First-principles data

Crystal; Symmetry; Case; Theory; Remark; Result; expt.
ruthenium silicide RuSi; F-43m; -; DFT-r2SCAN; -; relative total energy (P213 phase taken as zero) 918.5 meV atom⁻¹; -
Mo; Im-3m; -; DFT (LDA); -; "calculated density 10.63 g/cm³; ⟨dNN⟩ 2.690 Å; lattice parameter a 3.106 Å; average distance from the Mo site to its 8 nearest neighbors 2.690 Å"; density 10.2 g/cm³ (cubic), a = 3.147 Å (powder, 298 K, X-ray diffraction)
In6IrSi2O8; Fm-3m; -3.6% (001) biaxial strain, out-of-plane dimension fixed; DFT-PBE; -; "⟨dNN⟩ 1.951 Å; shortest In–X distance (X in the first shell) 2.323 Å; maximum distance from In to its first-shell neighbors 2.504 Å"; -
Si2GeO6; C2; -; DFT-HSE06; -; calculated lowest direct bandgap 6.884 eV; -
zirconium aluminum carbide Zr5Al2C3; R-3m; under biaxial strain of +1.6% in the (11-20) plane; DFT-PBEsol; -; volume per atom 16.6 Å3/atom; -
rutile SnO2; P4_2/mnm; under biaxial strain of +1.6% in the (001) plane; revTPSS; -; average electron effective mass 0.17 m_e; unstrained SnO2 (rutile, P42/mnm): electron mass 0.24 m_e
yttrium gallium aluminum nitride YGaAlN3; P3m1; -; DFT-PBE; -; "calculated density 5.730 g/cm³; ⟨dNN⟩ 2.182 Å; lattice parameter a 3.164 Å; c 7.607 Å; average distance from the Ga site to its 6 nearest neighbors 2.195 Å"; -
RuSr2O2S2; Imm2; -; WC; doubtful: it includes the strain energy of another functional's geometry; enthalpy of formation -1.61 eV per atom; -
M'-TaYO4; -; under biaxial strain of -1.5% in the (100) plane; DFT (LDA); -; average electron effective mass 1.53 m_e; -
delafossite CuTaN2; R-3m; -; DFT-PBE; -; directional harmonic mean hole mass ⟨1/mh*⟩⁻¹ 0.338 m_e; -
CuGaO2; Cmc21; at 10 GPa; DFT (LDA); -; volume per atom 10.4 Å3/atom; CuGaO2 (R-3m) at ambient pressure: volume 11.32 Å³/atom (diffraction)
Sn2CSi; Pmm2; -; DFT-PBEsol; -; volume per atom 20.0 Å3/atom; -
BaSr3F8; R-3m; -; DFT-PBEsol; -; "lattice parameter a 4.155 Å; c 40.67 Å; calculated density 4.522 g/cm³; ⟨dNN⟩ 2.499 Å; shortest Sr–X distance (X in the first shell) 2.475 Å; maximum distance from Sr to its first-shell neighbors 2.530 Å"; -
tantalum nitride TaN; I4_1md; under biaxial strain of +1% in the (001) plane; DFT-PBEsol; -; average electron effective mass 0.48 m_e; -
tungsten niobium vanadium oxide WNb2VO8; Pm; +3% strain along [100], no Poisson relaxation; DFT-PBEsol; -; "spin polarisation in the vicinity of the Fermi level 22.06 %; uniaxial stress (tension positive) 9.778 GPa"; -
scandium tantalum oxide ScTaO4; C2/c; -; DFT-PBE; -; volume per atom 11.3 Å3/atom; -